At the r²SCAN level, orthorhombic Nb6MoPd intermetallic [Cmmm, #65] shows a lattice parameter a of 6.487 Å, a b of 12.96 Å, a c-axis lattice parameter of 3.287 Å, a mass per unit volume of 9.128 g/cm^3, a mean NN distance of 2.802 Å and a minimum distance from Nb to its nearest neighbors of 2.783 Å. At the rev-vdW-DF2 level, triclinic WSBr2I2 [P1, #1] shows a mean atomic volume of 33.9 Å³/atom. According to r2SCAN+rVV10, cubic Ga2RuIr intermetallic [Fm-3m, #225] has a D(E) averaged from about 0.2 eV below to about 0.2 eV above E_F of 0.268 states/eV per atom. According to PET-OMat-S (machine-learned potential), CaLaAuSSe2 [Cmcm] (at 2 GPa) has a mean atomic volume of 24.2 Å³/atom. At the HSE06 level, rhombohedral Al7P2AsSb4 [R3m, #160] (in the Ga7P2AsSb4 lattice) shows a calculated bandgap energy of 1.04 eV. According to PBEsol, tetragonal Sn5SSe3Te [I4mm, #107] ([001] axis strained uniaxially by -2%) has an energy difference ΔE with respect to the unstrained lattice of 3.448 meV atom⁻¹ and an axial stress under uniaxial loading (tensile positive) of -2.224 GPa. According to PBEsol+D3(BJ), C10H8BI2N2 [P-1] (remark: doubtful: it includes the strain energy of another functional's geometry) has a formation energy from the elements of -0.12 eV atom⁻¹. When Sb2O3 (phase not stated) is measured, the density is 5.5 g/cm³. At the r²SCAN level, rhombohedral Sb2O3 [R-3c, #167] shows a mass per unit volume of 6.216 g/cm^3, a mean NN distance of 2.086 Å, a lattice parameter a of 6.402 Å, a c-axis lattice parameter of 13.16 Å and an average nearest-neighbor distance at the 4-coordinate O site of 2.338 Å. At the LDA level, trigonal Li7Ni2 intermetallic [P-31m, #162] shows a C33 of 79.24 GPa, a C44 of 7.37 GPa, a Hill-averaged Poisson ratio of 0.383, a longitudinal wave velocity of the polycrystalline aggregate of 4.740 km s⁻¹, a speed of sound (shear waves, polycrystal) of 2.064 km s⁻¹ and a θ_D from the mean sound velocity of 294.9 K. At the SCAN0 level, orthorhombic barium magnesium phosphide (Ba2MgP2) [Cmc2_1, #36] shows a calculated minimum direct band gap of 2.678 eV. According to PBEsol, monoclinic Li2AgAsSeS3 [Cm, #8] has a median of the optical transition energies of 4.409 eV. According to PET-MAD-S 1.6 (machine-learned potential), hexagonal Ti2Sn intermetallic [P6_3/mmc, #194] ([11-20] axis strained uniaxially by -1.5%) has an energy difference ΔE with respect to the unstrained lattice of 2.160 meV atom⁻¹ and an axial stress under uniaxial loading (tensile positive) of -2.476 GPa. Experiment gives HfS2 (P-3m1) a band gap of 1.96 eV (1T octahedral layered). According to HSE06+D3, 1T-HfS2 [P-3m1, #164] has a calculated bandgap energy of 1.97 eV. According to PBEsol+DMFT, tetragonal yttrium cobalt silicide (YCo2Si2) [I4/mmm, #139] has a maximum dynamically screened moment of a d shell in the paramagnetic state of 0.136 Bohr magnetons, a largest instantaneous d-shell magnetic moment of 1.374 Bohr magnetons and a QP mass enhancement of 1.250. At the HSE06 level, rhombohedral Cd2Zn3SSe4 [R3m, #160] shows a lattice parameter a of 4.111 Å, a c-axis lattice parameter of 50.63 Å, a mass per unit volume of 5.169 g/cm^3 and a mean NN distance of 2.466 Å. According to PBEsol+DMFT, trigonal ZrNbSe2Te2 [P-3m1, #164] (in the ZrTiSe2Te2 lattice) has a calculated bandgap energy of 0.00 eV. According to WC, monoclinic strontium tin hydride (Sr2SnH8) [C2/m, #12] has a calculated bandgap energy of 2.08 eV. Experiment gives Ni (Fm-3m) a volume of 10.94 Å³/atom (diffraction). At the PBEsol level, Ni [Fm-3m] shows a mean atomic volume of 10.4 Å³/atom. According to r2SCAN+D3(BJ), ZrTi2Se6 [C2/m] (+1% biaxial strain in the (001) plane) has a lattice parameter a of 16.39 Å, a b of 3.667 Å, a c-axis lattice parameter of 7.498 Å, a mass per unit volume of 5.080 g/cm^3, a mean NN distance of 2.566 Å and a minimum distance from Se to its nearest neighbors of 2.528 Å. According to r²SCAN, LuCu7O12 [Im-3] has a mass per unit volume of 7.157 g/cm^3, a mean NN distance of 1.913 Å, a lattice parameter a of 7.222 Å and an average nearest-neighbor distance at the 12-coordinate Lu site of 2.521 Å. At the v2-sregTM level, cubic Co6PtPd intermetallic [Fm-3m, #225] shows a D(E) averaged from about 0.2 eV below to about 0.2 eV above E_F of 0.923 states/eV per atom, a spin polarization near the Fermi level of -71.47 % and a highest spin moment of any atom of 1.841 Bohr magnetons. At the rVV10 level, rhombohedral vanadium platinum sulfide (VPt2S6) [R-3, #148] (moments aligned ferromagnetically) shows a net magnetization of 0.12 μB per atom. At the rMS-RPBEl level, rhombohedral TaWS2Se2 [R3m, #160] (remark: doubtful: it includes the strain energy of another functional's geometry) shows a formation energy from the elements of -0.66 eV atom⁻¹. According to HSE06, orthorhombic Hf3NbCN3 [Amm2, #38] (-1.5% biaxial strain in (001), no Poisson relaxation) has a calculated bandgap energy of 0.00 eV.